DFT results

LaOI (P4/nmm, no. 129), sheet, layer count 2
functional: optB86b-vdW
electron affinity: 3.33 eV

hexagonal diamond Si(11-20) surface (P63/mmc, no. 194), H-capped slab of thickness 11.5 Å
functional: GGA-PBEsol
electron affinity: 3.55 eV

AlNbO4(010) surface (Pbcn, no. 60), 11.3 Å thick
functional: revPBE
electron affinity: 3.84 eV

Sc2InY2N5(010) surface (Immm, no. 71), 9.3 Å thick
functional: LDA
electron affinity: 3.35 eV

ferroelectric LiNbO3(11-20) surface (R3c, no. 161), 10.4 Å thick
functional: LDA
electron affinity: 3.86 eV
lab value: LiNbO3 (R3c): electron affinity 1.5 eV

anticotunnite Cs2Se(001) surface, 10.7 Å thick
functional: r²SCAN
electron affinity: 0.78 eV

SrF2, (111) film, approx. thickness 10 Å, Cl instead of the outermost F
functional: HSE06
electron affinity: 2.69 eV

As4Se3S3, sheet
functional: GGA-PBE
remark: doubtful
electron affinity: 3.66 eV

AgBiAsI(11-20) surface (P3m1, no. 156), 8.5 Å thick
functional: PBE0@PBE
electron affinity: 4.15 eV

InGaSSe (P3m1, no. 156), sheet, 1 monolayer
functional: PBE+D3(BJ)
electron affinity: 4.47 eV

Y2ScInN4 (R-3m), (11-20) surface, 8.3 Å film
functional: GGA-PBEsol
electron affinity: 2.49 eV

Al4PAsSb2(010) surface (Cm, no. 8), 4.1 Å thick
functional: r²SCAN
electron affinity: 3.61 eV

MgGeN2(11-20) surface (P3m1, no. 156), 6.4 Å thick
functional: PBE+D3
electron affinity: 3.80 eV

HfSe2, sheet
functional: LDA
electron affinity: 5.32 eV

Sb4Se3Te3 (Cm, no. 8), sheet, layer count 2
functional: r2SCAN+rVV10
remark: doubtful
electron affinity: 4.87 eV

Al5As2Sb3(100) surface (I-4m2, no. 119), 8.5 Å thick
functional: HSE06
electron affinity: 3.99 eV

BiSbSe2Te (R3m, no. 160), sheet, layer count 3
functional: HSE06@PBE
electron affinity: 4.60 eV

In2AlN3(100) surface (Cmc21, no. 36), 10.2 Å thick
functional: GGA-PBEsol
electron affinity: 4.40 eV

BiInI2Br4 (P1, no. 1), sheet, layer count 3
functional: PBE0@PBE
electron affinity: 4.07 eV

α-cristobalite SiO2 (P41212), (100) surface, 5.0 Å film
functional: r2SCAN+rVV10
electron affinity: 2.27 eV
lab value: SiO2 (amorphous): electron affinity 0.9 eV (300 K, approximate)

2H-WSSe (P63mc, no. 186), sheet, layer count 3
functional: r2SCAN+D3(BJ)
remark: doubtful
electron affinity: 3.42 eV

Al3NP2 (P3m1), (11-20) surface, 7.2 Å film
functional: PBE+D2
electron affinity: 3.96 eV

In2AlAs3 (I-4m2), (100) surface, 4.2 Å film
functional: optB88-vdW
electron affinity: 3.53 eV

SnGe(11-20) surface (P3m1, no. 156), H-capped slab of thickness 8.6 Å
functional: GGA-PBEsol
electron affinity: 3.88 eV

orthorhombic GeSe, sheet, layer count 2
functional: HSE06
electron affinity: 3.35 eV
lab value: GeSe (Pnma): electron affinity 4.27 eV (ionisation energy less the band gap)

CsI3 (Pnma), (010) surface, 17.0 Å film
functional: LDA
electron affinity: 4.16 eV

bulk Janus 3R-MoSSe, sheet, layer count 2
functional: HSE06
remark: doubtful
electron affinity: 4.72 eV

zircon-type HfSiO4(110) surface, 4.7 Å thick
functional: HSE06@PBE
electron affinity: 3.42 eV

CrTaO4(100) surface (Pmn21, no. 31), 7.6 Å thick
functional: GGA-PBEsol
electron affinity: 5.15 eV

GeS, sheet
functional: GGA-PBEsol
electron affinity: 3.50 eV

ZrHfO4(100) surface (I-4m2, no. 119), 6.0 Å thick
functional: HSE06
electron affinity: 2.32 eV

BaCdSbF (P4/nmm), (100) surface, 9.3 Å film
functional: r2SCAN+D3(BJ)
electron affinity: 2.25 eV